layered perovskite RbLaTa2O7: theory against experiment

Band gap. Measurements give 3.88 eV (optical gap, roughly, at an unstated temperature, from a Tauc plot, on a powder). Calculations give 4.39 eV with GW (G0W0 from r²SCAN), 3.85 eV with DFT-HSE06, 2.84 eV with r²SCAN+rVV10, 2.84 eV with DFT-r2SCAN, 3.68 eV with r²SCANh, 2.22 eV with DFT-PBEsol, 3.05 eV with LAK, 2.24 eV with DFT-PBE, 2.32 eV with revPBE and 4.11 eV with HSE06@PBE.

Lattice constant c. Experiment gives 11.121 Å (tetragonal layered perovskite, powder, X-ray diffraction). Calculations give 11.24 Å with DFT-r2SCAN and 11.18 Å with DFT-PBEsol.

Lattice constant a. Experiment gives 3.881 Å (powder X-ray diffraction). Calculations give 3.881 Å with DFT-r2SCAN and 3.874 Å with DFT-PBEsol.